At the HSEsol level, AlAsPSb (R3m) shows a computed band gap of 0.00 eV.

According to PET-OMAD-S (machine-learned potential), Ga4La2ScY (P4/mmm) has a bulk modulus of 64 GPa.

At the SevenNet-l3i5 (machine-learned potential) level, MnZn2 (Pmn21) shows a formation energy of 0.01 eV per atom.

According to PBEsol, Ni5Ru3 (Cmmm) (in the unit cell of Fe3Ni5) has a density of states within about 0.2 eV of the Fermi level of 1.409 states/eV per atom.

At the SevenNet-l3i5 (machine-learned potential) level, Ag4Au (I4/m) shows a shear modulus (Hill average) of 22.37 GPa, a Young's modulus (Hill average) of 62.55 GPa, an elastic constant C11 of 127.3 GPa, an elastic constant C12 of 87.83 GPa, an elastic constant C13 of 91.75 GPa and an elastic constant C33 of 121.5 GPa.

In experiments on Cu3S4Sb (I-42m), the formation enthalpy is -248 kJ/mol (powder, 298 K, EMF). At the PBEsol level, Cu3S4Sb (P-43m) shows a formation energy of -0.26 eV per atom.

At the LDA level, CdGeSe4Zn (I-4) shows a mean electron effective mass of 0.09 electron masses.

According to r2SCAN, Ge2O6SnZr (Pm) has a volume of 14.0 Å³ per atom.

According to PBEsol0, Rb2PdH6 (Fm-3m) (+0.5% biaxial strain in the (001) plane) has a computed band gap of 5.18 eV.

According to r2SCAN, CoV11 (Immm) (+2.4% uniaxial deformation along [001]) has a density of states within about 0.4 eV of the Fermi level of 1.249 states/eV per atom, an energy relative to the unstrained cell of 2.279 meV/atom and a uniaxial stress, positive in tension of 1.777 GPa.

According to SevenNet-0 (machine-learned potential), Rh2HgGa (P42/mmc) (remark: without LO-TO splitting) has a highest zone-center phonon frequency of 209 cm⁻¹.

According to PBEsol, Fe3Re5 (Cmmm) (in the unit cell of Mn5Fe3) (remark: doubtful) has a density of states within about 0.2 eV of the Fermi level of 0.705 states/eV per atom.

At the PBEsol level, Al3Cu2HfNiSc2 (Amm2) shows a volume of 15.8 Å³ per atom.

According to r2SCAN, BaSr3O4 (Cmmm) has a volume of 18.3 Å³ per atom.

According to HSE06+D3, selenium monosulfide (P1) (P = 1.5 GPa) (remark: doubtful) has a hole mass (harmonic mean over directions) of 0.538 m_e.

According to rev-vdW-DF2, Hf2S4Te2Zr (P3m1) has a formation energy of -1.42 eV per atom.

At the rigid-ion Morse (force field) level, MgNi2O3 (C2/c) (remark: not the ground state) shows a volume of 9.3 Å³ per atom.

According to BLYP, AsIrLaPRu (C222) (remark: doubtful: it includes the strain energy of another functional's geometry) has an energy relative to the C2221 order of 8.833 meV/atom.

At the MACE-MPA-0 (machine-learned potential) level, Co3Fe2IrTi6 (I4mm) ((110) in-plane biaxial strain of -3%) shows an energy relative to the unstrained cell of 14.49 meV/atom and a mean in-plane stress, positive in tension of -5.536 GPa.

According to MACE-MPA-0 (machine-learned potential), FeLa2Se6Ti (Fm-3m) has a volume of 23.0 Å³ per atom.

According to HSE06+D3, AlGa3Se3Te (P3m1) (P = 3 GPa) has a computed band gap of 1.20 eV.

According to r²SCAN-L, RbAg2AuS2 (C2/c) has a computed band gap of 2.09 eV.

In the lab, Li2O (Fm-3m) shows a band gap of 8.0 eV (single crystal). According to MN15-L, lithia (P42/mnm) has a computed band gap of 3.76 eV.

Experimentally, unstrained NaF (Fm-3m) has a static permittivity of 5.05 (tabulated). According to PBEsol, rocksalt sodium fluoride (Fm-3m) ((001) in-plane biaxial strain of +0.8%) has a static dielectric constant of 5.3.

At the PET-OMat-S (machine-learned potential) level, C2CrMo2N2Nb (P-3m1) shows a volume of 10.0 Å³ per atom.

At the r²SCANh level, CdMgS2Se4Zn4 (P1) shows a computed band gap of 2.63 eV.

According to r2SCAN, Cu3Ni4 (I4/mmm) ((001) in-plane biaxial strain of +0.75%) has a volume of 10.9 Å³ per atom.

At the r2SCAN level, Ni2Sc7Te2 (Imm2) shows a density of states within about 0.4 eV of the Fermi level of 0.828 states/eV per atom.

According to r2SCAN, AgCs2CuTe2 (P-6m2) (remark: without LO-TO splitting) has a highest zone-center phonon frequency of 159 cm⁻¹.

At the r2SCAN level, Ta11NbCr4 (Pm-3m) (+2% uniaxial strain along [111], other dimensions held) shows a density of states within about 0.4 eV of the Fermi level of 1.218 states/eV per atom, an energy relative to the unstrained cell of 4.939 meV/atom and a uniaxial stress, positive in tension of 4.829 GPa.

At the rev-vdW-DF2 level, Hf3ZrS5Te3 (P3m1) (+2.4% biaxial strain in the (0001) plane, other dimensions held) shows a computed band gap of 0.00 eV.

According to HSE06, BaZn2 (C2/c) has a computed band gap of 0.00 eV.